Computed values

| Compound | Space group | Case | Theory | Remark | Result | observed |
|---|---|---|---|---|---|---|
| MgAgAl4 | C2/m | +2.4% biaxial strain in the (001) plane, other dimensions held | DFT (LDA) | - | density of states within about 0.2 eV of the Fermi level 0.382 states/eV per atom | - |
| trigonal WZrS₃Te | P3m1, No. 156 | - | r2SCAN+rVV10 | without LO-TO splitting | highest zone-center phonon 369 cm-1 | - |
| orthorhombic Zn₂CaGe₂ | Fmmm, No. 69 | - | DFT-r2SCAN | - | density of states within about 0.4 eV of the Fermi level 0.239 states/eV per atom; highest zone-centre vibration of the computed cell 255.4 cm⁻¹ | - |
| monoclinic PdTlRbF₃Br | Pm, No. 6 | - | SevenNet-l3i5 (machine-learned potential) | - | formation energy -1.7 eV/atom | - |
| cubic Li₃N | Pm-3m, No. 221 | +1.5% uniaxial strain parallel to [001] | DFT-PBEsol | - | volume 15 Å³/atom | unstrained Li3N (P6/mmm): volume 11.36 Å³/atom (diffraction) |
| trigonal Ti₂Zr₃VN₆ | P-3m1, No. 164 | - | DFT-r2SCAN | - | formation energy -1.8 eV/atom | - |
| rhombohedral Ge₇S₂SeTe₄ | R3m, No. 160 | - | DFT-PBEsol | doubtful: the cell is unstable against strain in DFT | elastic constant C11 110.3 GPa; elastic constant C12 25.99 GPa; elastic constant C13 27.87 GPa; elastic constant C33 54.18 GPa; elastic constant C44 -5.33 GPa | - |
| monoclinic TiHf₂Se₄S₂ | C2/m, No. 12 | - | rev-vdW-DF2 | doubtful: it includes the strain energy of another functional's geometry | energy of mixing from Hf2TiS6 and Hf2TiSe6 in the C2/m structure -4.439 meV/atom | - |
| rhombohedral CaB₂HfO₆ | R-3c, No. 167 | -3.6% biaxial strain in (0001), no Poisson relaxation | WC | - | calculated band gap 5.2 eV | - |
| tetragonal GaCuMg₄ | I422, No. 97 | - | DFT-HSE06 | - | formation energy -0.1 eV/atom | - |
| cinnabar CdTe | P3₁21, No. 152 | +1.2% equibiaxial strain in (10-10) | DFT-HSE06 | - | calculated band gap 0.9 eV | unstrained CdTe (F-43m): band gap 1.44 eV |
| trigonal MoVP₂ | P-3m1, No. 164 | - | optB88-vdW | - | formation energy -0.7 eV/atom | - |
| orthorhombic ordered Ge₀.₁₂₅Si₀.₈₇₅ | Pmm2, No. 25 | - | DFT-PBEsol | - | lowest optical phonon at the zone centre (negative if imaginary) 106.5 cm⁻¹; mean lattice thermal conductivity at 300 K 51.30 W/(m K); mean lattice thermal conductivity at 300 K with a single isotope of each element 55.62 W/(m K) | - |
| monoclinic ordered Cs₀.₂Na₀.₈H | C2/m, No. 12 | - | DFT (LDA) | - | calculated band gap 2.3 eV | - |
| tetragonal VLaO₄ | P4/nbm, No. 125 | P = 3 GPa | DFT-r2SCAN | - | lowest optical phonon at the zone centre (negative if imaginary) 91.82 cm⁻¹; mean electronic relative permittivity 4.661; long-wavelength refractive index (mean over directions) 2.159; birefringence (extraordinary less ordinary index) 0.094 | - |
| monoclinic ordered Cs₀.₅Na₀.₅GeH₃ | Pm, No. 6 | - | DFT-PBEsol | - | calculated smallest direct gap 2.304 eV | - |
| BiSeI | C2/m | - | rev-vdW-DF2 | - | volume 34 Å³/atom | BiSeI (Pnma): volume 32.34 Å³/atom (293 K, diffraction) |
| tetragonal Ba₄H₄ICl₃ | I4mm, No. 107 | - | DFT (LDA) | - | calculated smallest direct gap 2.995 eV | - |
| trigonal ordered In₀.₅Al₀.₅P | P3m1, No. 156 | - | PET-OMat-S+D3(BJ) (machine-learned potential) | without LO-TO splitting | highest zone-center phonon 420 cm-1 | - |
| rhombohedral B₆P | R-3m, No. 166 | P = 5 GPa | DFT-PBEsol | - | lattice constant a 5.927 Å; lattice constant c 11.68 Å; density 2.688 g/cm³; mean distance to the nearest neighbour 1.747 Å; shortest distance from P to its first shell of neighbours 1.893 Å; longest distance from P to its first shell of neighbours 1.893 Å | B6P (boron carbide type, R-3m) at ambient pressure: density 2.599 g/cm³ (300 K, pycnometric); B6P (rhombohedral, R-3m) at ambient pressure: a = 5.984, c = 11.85 Å |
| cubic Ir₄YCa | F-43m, No. 216 | - | WC | - | density of states within about 0.2 eV of the Fermi level 0.896 states/eV per atom | - |
| tetragonal BiBa₂Na₂Sb | P-4m2, No. 115 | - | DFT-r2SCAN | - | formation energy -0.9 eV/atom | - |
| monoclinic Sr₅BaS₂Se₄ | C2/m, No. 12 | - | HISS | doubtful | electron effective mass 0.40 m_e | - |
| Ag2AlBS4 | I-4 | -0.75% biaxial strain in the (001) plane | optB88-vdW | - | volume 19 Å³/atom | - |